Calculated properties

Within r²SCAN+U+rVV10, Cu$_{3}$O$_{4}$ (space group Cmmm) is found to have an energy of formation of -0.51 eV/atom.
Within r²SCAN+rVV10, CsLaO$_{6}$Ti$_{2}$ (space group Pm$\bar{3}$m) is found to have a calculated band gap of 2.24 eV.
Cd$_{13}$Li$_{2}$PbSe$_{16}$ (space group I$\bar{4}$2m) was studied in r²SCAN, where its volume equals 28.5 Å³/atom.
RbAcTa2O7 (space group P4/mmm) was studied in r²SCAN, where its bulk modulus equals 88 GPa.
AlInSb$_{2}$ (space group P$\bar{4}$m2) was studied in r²SCANh, where its volume equals 31.9 Å³/atom.
arsenic(III) selenide (As$_{2}$Se$_{3}$) (space group C2/m) was studied in r²SCAN+rVV10, where its density equals 5.31 g/cm³ and its cohesive energy equals 2.96 eV/atom. Measurements on As2Se3 (amorphous, glass) find a density of 4.64 g/cm³. Measurements on As2Se3 (phase not stated) find a cohesive energy of 2.93 eV per atom (heats of formation).
As$_{3}$La$_{2}$Sr$_{2}$ (space group R$\bar{3}$m) was studied in r²SCAN+rVV10, where its shear modulus equals 19 GPa and its Young's modulus equals 47 GPa.
Within r²SCAN+rVV10, MoGa31Sn7Sb16Te8Se (space group Cm) is found to have a largest atomic moment of 2.59 μB, a magnetisation of 0.00 T, a size of the spin polarisation at Fermi level of 0.00 % and a lead of parallel spins over the best other order of -13 meV per magnetic atom.
B2 ruthenium monosilicide was studied in r²SCAN+rVV10, where its energy of formation equals -0.67 eV/atom. Measurements on RuSi (phase not stated) find a formation enthalpy of -67 kJ/mol (298 K).
Within r²SCAN+rVV10, Al$_{16}$Li$_{16}$S$_{2}$Se$_{37}$Zn$_{8}$ (space group P1) is found to have a shear modulus of 21 GPa.
Within r²SCAN+rVV10, a neutral Te vacancy in Ag2SiTe3 (space group Imm2) (Te-rich) is found to have a defect formation energy of 1.27 eV.
Ca$_{6}$HfO$_{8}$ (space group Cmmm) was studied in HSE06 (on a learned potential's structures, which DFT didn't relax again where its forces were small, with any size correction from that potential's own relaxations, and in HSE06's lattice), where its migration barrier for interstitial Cu along the easiest path, by HSE06 equals 0.25 eV.
The (112) surface of WCoB (space group Pnma) (no spin) was studied in r²SCAN, where its surface energy equals 3.49 J/m2.
O$_{5}$SrV$_{2}$ (space group Pmmn) was studied in HSE06, where its net moment equals 0.00 μB/atom.
Within the study of adsorption in BEEF-vdW (on RPBE's structures), MgPt$_{4}$Sn$_{7}$ (112) (space group I$\bar{4}$2m) (slab: large) is found to have a spread of the adsorption energy of O over BEEF-vdW's ensemble of 0.59 eV, a spread of the adsorption energy of CO over BEEF-vdW's ensemble of 0.17 eV and a spread of the adsorption energy of O less that of CO over BEEF-vdW's ensemble of 0.71 eV.
Within r²SCAN+rVV10, In$_{2}$Mo$_{3}$S$_{6}$W$_{3}$ (space group P$\bar{6}$) is found to have a volume of 20.1 Å³/atom.
Au$_{2}$C$_{3}$V$_{4}$ (space group P$\bar{3}$m1) was studied in r²SCAN, where its shear modulus equals 92 GPa and its Young's modulus equals 243 GPa.
Within r²SCAN+rVV10, Br$_{12}$LiRhSc$_{6}$ (space group R$\bar{3}$) is found to have a shear modulus of 17 GPa and a Young's modulus of 43 GPa.
F$_{4}$Nb$_{4}$O$_{12}$PbSn$_{3}$ (space group P$\bar{1}$) was studied in r²SCAN+rVV10, where its density equals 5.99 g/cm³, its energy above competing phases equals 13 meV/atom and its cohesive energy equals 5.86 eV/atom.
Co$_{4}$NbTe$_{4}$ (space group I4/m) was studied in r²SCAN, where its net moment equals 0.00 μB/atom.
Within r²SCAN, Cu$_{15}$Nb$_{4}$S$_{20}$Ta (201) (space group P$\bar{4}$2m) (remark: perhaps lowered by a distortion) is found to have a surface energy of 0.63 J/m2.
Within r²SCAN+U, Ni$_{2}$O$_{8}$Si$_{2}$Ti (space group C2/m) is found to have a largest atomic moment of 1.70 μB, a magnetisation of 0.00 T and a lead of parallel spins over the best other order of -7 meV per magnetic atom.
Within r²SCAN, CsDyMgSe$_{3}$ (space group Cmcm) is found to have a bulk modulus of 25 GPa.
Within r²SCAN, NbMo4B5 (space group I41/a) is found to have an energy of formation of -0.59 eV/atom.
wurtzite boron monophosphide was studied in r²SCAN+rVV10, where its calculated least direct gap equals 2.90 eV. Measurements on BP (F-43m) find a smallest direct gap of 4.25 eV (film, photo- and electroreflectance).
Ca$_{2}$Cl$_{3}$GeLaS$_{4}$ (110) (space group Cmc2$_{1}$) was studied in r²SCAN, where its surface energy equals 0.30 J/m2.
Within r²SCAN, Pt$_{3}$Ta$_{19}$Zn$_{8}$ (11$\bar{1}$) (space group Cm) is found to have a surface energy of 2.42 J/m2.
Cu$_{7}$O$_{4}$ (space group R$\bar{3}$m) was studied in r²SCAN (remark: the magnetic order is undecided), where its largest atomic moment equals 0.11 μB, its magnetisation equals 0.07 T, its size of the spin polarisation at Fermi level equals 55 % and its lead of parallel spins over the best other order equals 1 meV per magnetic atom.
Ag2CdGeS4 (space group I-4) was studied in r²SCAN+rVV10, where its density equals 4.84 g/cm³, its energy above competing phases equals -7 meV/atom and its cohesive energy equals 3.43 eV/atom. Measurements on Ag2CdGeS4 (orthorhombic, Pmn2_1, Pmn21) find a density of 4.8334 g/cm³ (X-ray density).
strontium hexafluorogermanate (SrGeF$_{6}$) (space group R$\bar{3}$) was studied in G0W0 with spin-orbit coupling, where its calculated band gap equals 11.47 eV.
Within r²SCAN, C$_{2}$NSm$_{2}$Ta (space group P$\bar{3}$m1) is found to have an energy of formation of -0.86 eV/atom.
Cu$_{9}$Ga$_{2}$IrPd$_{4}$ (041) (space group Cmmm) was studied in r²SCAN (remark: on (041), C next to Ir, H to Cu and Ir), where its energy of CH4's fragments side by side in r2SCAN equals -0.13 eV.